First-principles data

With r²SCAN, we obtain for orthorhombic perovskite strontium zirconium oxide in Pnma, orthorhombic a slope of Eg(T) at T = 300 K of -0.52 meV/K, a zero-point renormalization of the band gap of -551 meV, a band-gap renormalisation ΔEg at T = 300 K of -635 meV, a change in band gap from 0 to 300 K of -84 meV and an orientationally averaged clamped-ion permittivity of 4.20.
With r²SCAN, we obtain for MgHg2CdSe4 in I-42m a phonon-induced slope of Eg(T) at 300 K without thermal expansion of -0.04 meV/K, an electron-phonon zero-point renormalization of the band gap (fixed lattice) of -46 meV and a phonon-induced band gap shift at 300 K (fixed lattice, including zero-point motion) of -44 meV.
Calculations on CdIn2SiAs4 in I-42m with r²SCAN yield a thermal expansion contribution to the band gap temperature coefficient at 300 K of -0.13 meV/K, a lattice expansion contribution to the zero-point renormalization of the band gap of -26 meV and a thermal expansion contribution to the band gap renormalization at 300 K (including zero-point expansion) of -50 meV.
Calculations on BaSi2O5 in Pnma with r²SCAN yield a phonon-induced slope of Eg(T) at 300 K without thermal expansion of -1.39 meV/K, an electron-phonon zero-point renormalization of the band gap (fixed lattice) of -662 meV and a phonon-induced band gap shift at 300 K (fixed lattice, including zero-point motion) of -935 meV.
With r²SCAN, we obtain for 2H-copper scandium oxide in P63/mmc, hexagonal a slope of Eg(T) at T = 300 K of -0.42 meV/K, a zero-point renormalization of the band gap of -291 meV, a band-gap renormalisation ΔEg at T = 300 K of -373 meV, a change in band gap from 0 to 300 K of -82 meV and an orientationally averaged clamped-ion permittivity of 5.50.
Calculations on cooperite (platinum monosulfide) with r²SCAN yield a thermal expansion contribution to the band gap temperature coefficient at 300 K of -0.11 meV/K, a lattice expansion contribution to the zero-point renormalization of the band gap of -22 meV and a thermal expansion contribution to the band gap renormalization at 300 K (including zero-point expansion) of -43 meV.
With r²SCAN, we obtain for rhombohedral MgCdO2 in R-3m, rhombohedral a slope of Eg(T) at T = 300 K of -0.67 meV/K, a zero-point renormalization of the band gap of -405 meV, a band-gap renormalisation ΔEg at T = 300 K of -504 meV, a change in band gap from 0 to 300 K of -99 meV and an orientationally averaged clamped-ion permittivity of 4.20.
With r²SCAN, we obtain for tetragonal YBi(PO4)2 in I-4m2, tetragonal a phonon-induced slope of Eg(T) at 300 K without thermal expansion of -0.96 meV/K, an electron-phonon zero-point renormalization of the band gap (fixed lattice) of -562 meV and a phonon-induced band gap shift at 300 K (fixed lattice, including zero-point motion) of -725 meV.
Calculations on trigonal Mg4Nb2O9 in P-3c1, trigonal with r²SCAN yield a thermal expansion contribution to the band gap temperature coefficient at 300 K of -0.03 meV/K, a lattice expansion contribution to the zero-point renormalization of the band gap of -12 meV and a thermal expansion contribution to the band gap renormalization at 300 K (including zero-point expansion) of -15 meV.
Calculations on CaTa4O11 in P6322 with r²SCAN yield a thermal expansion contribution to the band gap temperature coefficient at 300 K of -0.06 meV/K, a lattice expansion contribution to the zero-point renormalization of the band gap of -21 meV and a thermal expansion contribution to the band gap renormalization at 300 K (including zero-point expansion) of -32 meV.
With r²SCAN, we obtain for Zn2SeS in P-4m2 a slope of Eg(T) at T = 300 K of -0.49 meV/K, a zero-point renormalization of the band gap of -100 meV, a band-gap renormalisation ΔEg at T = 300 K of -198 meV, a change in band gap from 0 to 300 K of -98 meV and an orientationally averaged clamped-ion permittivity of 5.90.
Calculations on GeSi3 in P-4m2 with r²SCAN yield a thermal expansion contribution to the band gap temperature coefficient at 300 K of 0.03 meV/K, a lattice expansion contribution to the zero-point renormalization of the band gap of 12 meV and a thermal expansion contribution to the band gap renormalization at 300 K (including zero-point expansion) of 16 meV.
Calculations on trigonal Na2PdC2 in P-3m1, trigonal with r²SCAN yield a phonon-induced slope of Eg(T) at 300 K without thermal expansion of -0.28 meV/K, an electron-phonon zero-point renormalization of the band gap (fixed lattice) of -88 meV and a phonon-induced band gap shift at 300 K (fixed lattice, including zero-point motion) of -144 meV.
Calculations on 2H-MoSe2 in P63/mmc with r²SCAN yield a phonon-induced slope of Eg(T) at 300 K without thermal expansion of -0.21 meV/K, an electron-phonon zero-point renormalization of the band gap (fixed lattice) of -35 meV and a phonon-induced band gap shift at 300 K (fixed lattice, including zero-point motion) of -76 meV.
Calculations on scheelite zirconium orthogermanate with r²SCAN yield a slope of Eg(T) at T = 300 K of -0.73 meV/K, a zero-point renormalization of the band gap of -579 meV, a band-gap renormalisation ΔEg at T = 300 K of -687 meV, a change in band gap from 0 to 300 K of -108 meV and an orientationally averaged clamped-ion permittivity of 4.50.
Calculations on orthorhombic Mg2SiSe4 in Pnma, orthorhombic with r²SCAN yield a phonon-induced slope of Eg(T) at 300 K without thermal expansion of -0.53 meV/K, an electron-phonon zero-point renormalization of the band gap (fixed lattice) of -144 meV and a phonon-induced band gap shift at 300 K (fixed lattice, including zero-point motion) of -241 meV.
With r²SCAN, we obtain for Cu2BeSnTe4 in I-4 a phonon-induced slope of Eg(T) at 300 K without thermal expansion of -0.13 meV/K, an electron-phonon zero-point renormalization of the band gap (fixed lattice) of -19 meV and a phonon-induced band gap shift at 300 K (fixed lattice, including zero-point motion) of -50 meV.
Calculations on yttrium monoaluminate perovskite with r²SCAN yield a slope of Eg(T) at T = 300 K of -0.76 meV/K, a zero-point renormalization of the band gap of -620 meV, a band-gap renormalisation ΔEg at T = 300 K of -733 meV, a change in band gap from 0 to 300 K of -113 meV and an orientationally averaged clamped-ion permittivity of 3.80. Experimentally, YAlO3 (Pnma) has an electronic permittivity of 3.7 (orthorhombic distorted perovskite (Pbnm), single crystal, along c, 300 K, spectroscopic ellipsometry).
With r²SCAN, we obtain for tetragonal silver indium diselenide a phonon-induced slope of Eg(T) at 300 K without thermal expansion of 0.12 meV/K, an electron-phonon zero-point renormalization of the band gap (fixed lattice) of -25 meV and a phonon-induced band gap shift at 300 K (fixed lattice, including zero-point motion) of 22 meV.
Calculations on ecandrewsite (zinc metatitanate) with r²SCAN yield a thermal expansion contribution to the band gap temperature coefficient at 300 K of -0.02 meV/K, a lattice expansion contribution to the zero-point renormalization of the band gap of -4 meV and a thermal expansion contribution to the band gap renormalization at 300 K (including zero-point expansion) of -7 meV.
With r²SCAN, we obtain for monoclinic Cu2SiS3 in Cc a slope of Eg(T) at T = 300 K of -0.54 meV/K, a zero-point renormalization of the band gap of -151 meV, a band-gap renormalisation ΔEg at T = 300 K of -241 meV, a change in band gap from 0 to 300 K of -90 meV and an orientationally averaged clamped-ion permittivity of 7.90.
With r²SCAN, we obtain for orthorhombic HgZnSe2 in Pmn21, orthorhombic a phonon-induced slope of Eg(T) at 300 K without thermal expansion of 0.22 meV/K, an electron-phonon zero-point renormalization of the band gap (fixed lattice) of -30 meV and a phonon-induced band gap shift at 300 K (fixed lattice, including zero-point motion) of 40 meV.
Calculations on rhombohedral AlSiP in R3m, rhombohedral with r²SCAN yield a slope of Eg(T) at T = 300 K of -0.31 meV/K, a zero-point renormalization of the band gap of -87 meV, a band-gap renormalisation ΔEg at T = 300 K of -143 meV, a change in band gap from 0 to 300 K of -56 meV and an orientationally averaged clamped-ion permittivity of 9.00.
Calculations on CaMg2As2 in P-3m1 with r²SCAN yield a thermal expansion contribution to the band gap temperature coefficient at 300 K of 0.08 meV/K, a lattice expansion contribution to the zero-point renormalization of the band gap of 6 meV and a thermal expansion contribution to the band gap renormalization at 300 K (including zero-point expansion) of 25 meV.
With r²SCAN, we obtain for tetragonal Ag2ZnSiSe4 in I-4, tetragonal a slope of Eg(T) at T = 300 K of -0.24 meV/K, a zero-point renormalization of the band gap of -75 meV, a band-gap renormalisation ΔEg at T = 300 K of -110 meV, a change in band gap from 0 to 300 K of -35 meV and an orientationally averaged clamped-ion permittivity of 7.00.
Calculations on InS in Pnnm with r²SCAN yield a phonon-induced slope of Eg(T) at 300 K without thermal expansion of -0.59 meV/K, an electron-phonon zero-point renormalization of the band gap (fixed lattice) of -95 meV and a phonon-induced band gap shift at 300 K (fixed lattice, including zero-point motion) of -225 meV.
Calculations on Ga4As3P in P-43m with r²SCAN yield a slope of Eg(T) at T = 300 K of -0.40 meV/K, a zero-point renormalization of the band gap of -74 meV, a band-gap renormalisation ΔEg at T = 300 K of -151 meV, a change in band gap from 0 to 300 K of -77 meV and an orientationally averaged clamped-ion permittivity of 10.90. Experimentally, GaP0.25As0.75 (alloy) has an electronic permittivity of 10.087 (single crystal, 87 K, infrared optical measurement).
Calculations on zinc metagermanate ilmenite with r²SCAN yield a slope of Eg(T) at T = 300 K of -0.78 meV/K, a zero-point renormalization of the band gap of -522 meV, a band-gap renormalisation ΔEg at T = 300 K of -644 meV, a change in band gap from 0 to 300 K of -122 meV and an orientationally averaged clamped-ion permittivity of 4.00.
With r²SCAN, we obtain for 4H-zinc(II) sulfide in P63mc, hexagonal a phonon-induced slope of Eg(T) at 300 K without thermal expansion of -0.44 meV/K, an electron-phonon zero-point renormalization of the band gap (fixed lattice) of -104 meV and a phonon-induced band gap shift at 300 K (fixed lattice, including zero-point motion) of -193 meV.
With r²SCAN, we obtain for ferroelectric orthorhombic zirconium oxide a slope of Eg(T) at T = 300 K of -0.68 meV/K, a zero-point renormalization of the band gap of -539 meV, a band-gap renormalisation ΔEg at T = 300 K of -641 meV, a change in band gap from 0 to 300 K of -102 meV and an orientationally averaged clamped-ion permittivity of 5.00. In experiments on ZrO2 (phase not stated), the electronic permittivity is 4.8 (from refractive index squared).
Calculations on high-temperature clinoenstatite (magnesium metasilicate) in C2/c, monoclinic with r²SCAN yield a slope of Eg(T) at T = 300 K of -0.80 meV/K, a zero-point renormalization of the band gap of -738 meV, a band-gap renormalisation ΔEg at T = 300 K of -853 meV, a change in band gap from 0 to 300 K of -115 meV and an orientationally averaged clamped-ion permittivity of 2.70. Experiment gives MgSiO3 (Pbca) an electronic permittivity of 2.66 (along c, 60 K, polarised infrared reflectance).
With r²SCAN, we obtain for IrSiS in P21/c a slope of Eg(T) at T = 300 K of -0.40 meV/K, a zero-point renormalization of the band gap of -91 meV, a band-gap renormalisation ΔEg at T = 300 K of -164 meV, a change in band gap from 0 to 300 K of -73 meV and an orientationally averaged clamped-ion permittivity of 13.20.